Simulation summary

r²SCAN+rVV10 predicts that CsCuF₃ (space group I4/mcm) has a ρ of 5.34 g/cm³, an energy relative to competing phases of -12 meV atom⁻¹ and an E_coh per atom of 3.91 eV atom⁻¹.
PBEsol gives MgRh₂H₆ (space group I4/mmm) (compare: mixture) a PBEsol equilibrium volume of 8.58 Å³/atom and a PBEsol formation enthalpy ΔH_f at 0 K of -0.139 eV atom⁻¹.
PBE, unrelaxed gives CuMnWS4 (space group P-42c) a mean altermagnetic band splitting calculated with PBE of 0.127 eV, a PBE maximum altermagnetic splitting ΔE_max of 0.48 eV and a largest on-site moment m_max in GGA-PBE of 3.44 Bohr magnetons.
r2SCAN predicts that KBrO₃ (space group R3m) has a ΔE_f of -0.55 eV atom⁻¹. When it is measured, the formation enthalpy is -360.2 kJ/mol, or -0.7466 eV/atom (298 K).
r²SCAN+rVV10 gives AgBiTe₂ (space group P2₁2₁2₁) a total magnetic moment per atom of 0.00 Bohr magnetons per atom.
r2SCAN gives Ti₃CdH (space group Pm3̄m) a volume of 14.2 Å³/atom.
r2SCAN gives KSCN (space group Cm) a ΔE_f of -0.49 eV atom⁻¹. Measurements on KSCN (Pbcm) find a formation enthalpy of -200.16 kJ/mol (298 K).
a learned potential, harmonic, on a structure that the potential relaxed and DFT didn't predicts that NaBaVO₄ (space group P1̄) has a MLIP-predicted lowest ω_opt(Γ) (< 0 if imaginary) of -29 cm-1, a highest zone-centre mode wavenumber from an ML force field neglecting LO/TO splitting of 906 cm-1, a lowest cell-doubling zone-boundary phonon frequency (MLIP, imaginary modes shown as negative) of -45 cm-1, a largest imaginary phonon frequency from a machine-learning potential (given as negative, 0 if none) of -45 cm-1 and a MLIP maximum phonon frequency of 970 cm-1.
r2SCAN gives LaI₃ (space group Pmmn) a volume of 46.5 Å³/atom.
r2SCAN predicts that NaCl-type CsCl has a volume of 43.0 Å³/atom. In the lab, CsCl (Fm-3m) shows a volume of 43.24 Å³/atom (diffraction).
G0W0 from r²SCAN gives Rb₂ZrBr₆ (space group I4/m) a smallest direct quasiparticle gap from G0W0 on top of r2SCAN of 5.15 eV and an energy difference between the lowest direct and fundamental quasiparticle gaps (G₀W₀, r²SCAN starting point) of 0.01 eV.
a Pourbaix diagram (r²SCAN, with tabulated energies of ions and oxides) gives Tl₂Hg₃Se₄ (space group C2/c) (pH: 7) a max. ΔG_pbx (pH 7, −0.7 to 0.7 V) of 0.51 eV atom⁻¹, a maximum percentage of non-O, non-H atoms lost to dissolution or gas evolution at pH 7 from −0.7 to 0.7 V of 67 % and a volume of O-bearing solid corrosion products normalised to the parent volume where the parent is least stable in the −0.7 to 0.7 V window at pH 7 of 0.0.
optB86b-vdW predicts that BrCl (space group Cmcm) has a volume of 28.4 Å³/atom.
r²SCAN+rVV10 gives rhombohedral ZnIn₂S₄ (space group R3m) an incompressibility of 52 GPa.
r²SCAN+U gives CsMnCl₄ (space group P2₁/c) a ΔE_f of -1.62 eV atom⁻¹.
r2SCAN predicts that Na₂NiTiO₄ (space group P2/c) has a ρ of 4.33 g/cm³, an energy relative to competing phases of -3 meV atom⁻¹ and an E_coh per atom of 5.15 eV atom⁻¹. Measurements on Na2NiTiO4 (NaFeO2 type, R-3m) find a density of 4.29 g/cm³ (X-ray density).
PBE predicts that LuIr₃Be₂ (space group P6/mmm) has a ρ of 14.81 g/cm³, an energy relative to competing phases of 33 meV atom⁻¹, an E_coh per atom of 6.24 eV atom⁻¹ and a density of states at the Fermi level of 0.63 per eV per atom.
PBE gives EuGa (space group Pm3̄m) a largest atomic magnetic moment of 6.77 Bohr magnetons, a magnetization of 0.00 T, a magnitude of the spin polarisation of the Fermi-level density of states of 0.0 % and an energy of the lowest non-ferromagnetic order relative to the ferromagnetic state of -12 meV per magnetic atom.
r²SCAN+rVV10 predicts that KLiCdS₂ (space group R3m) has a ΔE_f of -1.21 eV atom⁻¹.
r2SCAN predicts that NdMnSiH (space group P4/nmm) has a volume of 16.2 Å³/atom.
r²SCAN+U gives KCoO₂ (space group P3₁21) a ΔE_f of -1.40 eV atom⁻¹.
r²SCAN with spin-orbit coupling predicts that TlS (space group C2) has an α_R (CBM, r2SCAN) of 0.60 eV Å, a r²SCAN single-axis weight of the spin polarisation at the bottom of the conduction band of 84 %, an overall single-axis fraction of the CBM spin texture (r2SCAN) of 83 % and a valley splitting Δ_v of the valence band edge at the r²SCAN level of 0.000 meV.
r²SCAN+rVV10 predicts that Rb4CdAs2 (space group R-3m) has a calculated E_g of 0.80 eV.
r²SCAN+U predicts that MoCl3 (space group P-31m) has a ρ of 3.16 g/cm³. Experimentally, MoCl3 (α, C2/m) has a density of 3.74 g/cm³.